Computed values

Formula	Space group	System	Theory	Result	measured
triclinic CuAl7	P-1	-	TM	density of electronic states g(E) within roughly 0.2 eV on either side of the Fermi level 0.353 states/eV per atom	-
tetragonal Ta2CrIr	P4/mmm	external pressure of 4 GPa	DFT-PBEsol	density of electronic states g(E) within roughly 0.2 eV on either side of the Fermi level 0.665 states/eV per atom; average Fermi velocity 3.944 10⁵ m/s	-
monoclinic ordered In0.25Ga0.75P0.5Sb0.5	Pm	uniaxial strain ε = -4.5% along [100]	r2SCAN-L	density of electronic states g(E) within roughly 0.2 eV on either side of the Fermi level 0.043 states/eV per atom	-
In2BNP2	Cm	on the lattice of Ga2BNP2	DFT (LDA)	density of electronic states g(E) within roughly 0.2 eV on either side of the Fermi level 0.060 states/eV per atom	-
trigonal Hf2TaSe2Te4	P3m1	-	DFT-HSE06	density of electronic states g(E) within roughly 0.2 eV on either side of the Fermi level 0.321 states/eV per atom	-
α-Ti	P63/mmc	+1% uniaxial strain along [0001]	DFT-PBEsol	density of electronic states g(E) within roughly 0.2 eV on either side of the Fermi level 1.135 states/eV per atom; average Fermi velocity 2.690 10⁵ m/s; free-carrier plasma energy averaged over all directions 3.878 eV; ħω_p,ab 3.809 eV; free-carrier plasma energy in the c direction 4.010 eV; orientation-averaged ρλ product 11.54 10⁻¹⁶ Ω m²	unstrained Ti (P63/mmc): plasma energy = 2.52 eV (Drude fit by eye to infrared optical constants)
tetragonal VPd2Au	P4/mmm	-	rSCAN	density of electronic states g(E) within roughly 0.2 eV on either side of the Fermi level 0.839 states/eV per atom; average Fermi velocity 4.286 10⁵ m/s	-
cubic ScIrRhGa	F-43m	keeping the ScIrCoGa lattice	LDA (VWN)	density of electronic states g(E) within roughly 0.2 eV on either side of the Fermi level 0.131 states/eV per atom	-